Simulation summary

| compound | space group | case | functional | remark | result | observed |
|---|---|---|---|---|---|---|
| diplatinum silicide | #157 | - | MS-PBEl | - | N(E) within ~0.4 eV of EF 0.211 states/eV per atom | - |
| FeCo4Ni8 | #12 | - | AM05 | doubtful: it includes the strain energy of another functional's geometry | enthalpy of formation -0.01 eV atom⁻¹ | - |
| CdSnSb2 | - | (110) film, about 14 Å thick | vdW-DF3-opt2 | - | EA 4.58 eV | - |
| SnGe2(001) surface | #74 | H-terminated 6.0 Å slab | r2SCAN+rVV10 | - | EA 3.61 eV | - |
| thortveitite-type scandium disilicate | - | selenium incorporated on the scandium sublattice, on 1 of 8 sublattice sites | HSE12s | - | theoretical HOMO-LUMO gap 2.382 eV; total magnetic moment per cell 1 μ_B; maximum local spin moment 0.559 μ_B | - |
| TiRu3RhAl3 | P4mm | (110) surface, 10.6 Å film | r²SCAN | - | N(E) within ~0.2 eV of EF 0.728 states/eV per atom | - |
| TaNbNi2Al4 | Cm | W substituting for Ta, 1 in 4 | r2SCAN+SOC | doubtful: it includes the strain energy of another functional's geometry | energy of substitution 0.42 eV | - |
| tritin tetroxide | #14 | - | HSE | - | theoretical maximum gap around the Fermi energy 2.773 eV; theoretical HOMO-LUMO gap 2.773 eV | Sn3O4 (P21/c): band gap = 2.46 eV (powder, nanostructure, UV-vis diffuse reflectance) |
| Sr2CoCuP2 | P-6m2 | (11-20) surface, 7.8 Å film | HSE12s | doubtful: it includes the strain energy of another functional's geometry | surface energy σ 0.45 J/m² | - |
| Mg2Sc3Pt3 | #193 | iridium incorporated on the platinum sublattice, on 1 of 12 sublattice sites | GGA-PBEsol | - | N(E) within ~0.4 eV of EF 0.689 states/eV per atom | - |
| CaMgAg4 | #216 | gold incorporated on the magnesium sublattice, on 1 of 4 sublattice sites | LDA | - | N(E) within ~0.4 eV of EF 0.465 states/eV per atom | - |
| Ba2As | I4/mmm | (100) surface, 7.4 Å film | HSEsol | - | electron work function 2.49 eV | - |